crystal & space group & case & method & remark & electron affinity [eV] & expt. \\
\hline
orthorhombic Ga$_2$AlAs$_3$(010) & Imm2, no. 44 & 18.3-Å-thick slab & BLYP+D3(BJ) & - & 3.73 & - \\
beta-GaS & P6$_3$/mmc, no. 194 & 2D form, 2-layer stack & r2SCAN meta-GGA & - & 3.79 & - \\
α-LiSiNO(100) & - & 13.0-Å-thick slab & rev-vdW-DF2 & - & 2.63 & - \\
CdZnSe2 & P3m1 & (11-20) surface, 4.2 Å film & DFT (PBEsol) & - & 3.71 & - \\
cubic CdF$_2$(111) & - & 15.9-Å-thick slab & DFT (PBEsol) & - & 5.39 & CdF2 (fluorite, Fm-3m): electron affinity 4 eV (single crystal, photoemission yield) \\
GaAlN2 & P4/mmm & (110) surface, 14.5 Å film & DFT (PBEsol) & - & 3.67 & - \\
monoclinic Si$_2$GeN$_4$(010) & P2$_1$/m, no. 11 & 4.4-Å-thick slab & DFT-LDA & - & 5.43 & - \\
2H-WS$_2$ & - & 2D form, 1 layer thick & HSE06@PBE & - & 3.54 & WS2 (R3m): electron affinity 3.62 eV (film, 1 layer, inverse photoemission with UPS) \\
trigonal SnGe$_2$SeTe$_2$(11-20) & P3m1, no. 156 & 4.2-Å-thick slab & HSE06@PBE & - & 3.76 & - \\
orthorhombic BSb & Fmm2, no. 42 & 2D form, 3-layer stack & r2SCAN meta-GGA & doubtful: the cells may differ in a second way, such as a distortion that only some of them made, so their differences needn't come from the stated change & 4.79 & - \\
KF & - & (110)-oriented film, ≈11 Å thick, K → Ag substitution at the outermost K sites & r2SCAN meta-GGA & - & 4.02 & - \\
6H-ZnS(10-10) & - & 11.1-Å-thick slab & DFT-LDA & - & 4.62 & ZnS (cubic, F-43m): electron affinity 3.9 eV (298 K) \\